Cu3Ni3Li2 in R-3m, 1 + 1 superlattice
functional: MACE-MPA-0 (machine-learned potential)
volume: 11.5 Å³/atom

CuAgAs2S2 in Pmc21, m/n superlattice, m = 1, n = 1
functional: SG4
volume: 20.6 Å³/atom

LiCoIrSi in R-3m, m/n superlattice, m = 2, n = 2
functional: DFT (r2SCAN)
volume: 11.1 Å³/atom

RbAlAsH in R3m
functional: DFT (r2SCAN)
volume: 23.2 Å³/atom

MgPb2SnSe4 in C2/m
functional: MACE-MPA-0 (machine-learned potential)
volume: 27.3 Å³/atom

ordered CaRhSi0.5Ge0.5N in P4mm, m/n superlattice, m = 1, n = 1
functional: DFT (PBEsol)
volume: 15.9 Å³/atom

BaAt2 in P-3m1
functional: r2SCAN+D3(BJ)
volume: 55.0 Å³/atom

D019 Ni3Sn
functional: SCAN+rVV10
volume: 12.3 Å³/atom
experiment: volume 12.89 Å³/atom (diffraction)

LiCuAl2Se4 in I-4
functional: DFT (r2SCAN)
volume: 22.2 Å³/atom

MoWRhCo in Pmmm, m/n superlattice, m = 1, n = 1
functional: hybrid DFT (HSE06)
volume: 13.5 Å³/atom

Zr2PdAuGa2 in P-3m1, m/n superlattice, m = 2, n = 2
functional: PET-OMAD-S (machine-learned potential)
volume: 17.3 Å³/atom

Eu2HFCl2 in P21/m, m/n superlattice, m = 2, n = 2
functional: SevenNet-0 (machine-learned potential)
volume: 19.4 Å³/atom

TaNi2Pd in Pmmn
functional: DFT (PBEsol)
volume: 13.0 Å³/atom

K2ScInO4 in P-6m2, m/n superlattice, m = 2, n = 2
functional: hybrid DFT (HSE06)
volume: 14.1 Å³/atom

Mo6AlPt in Pm-3, m/n superlattice, m = 1, n = 1
functional: EAM (force field)
volume: 16.2 Å³/atom

rock-salt HfN in Fm-3m
functional: SCAN
volume: 11.4 Å³/atom
experiment: volume 11.53 Å³/atom (diffraction)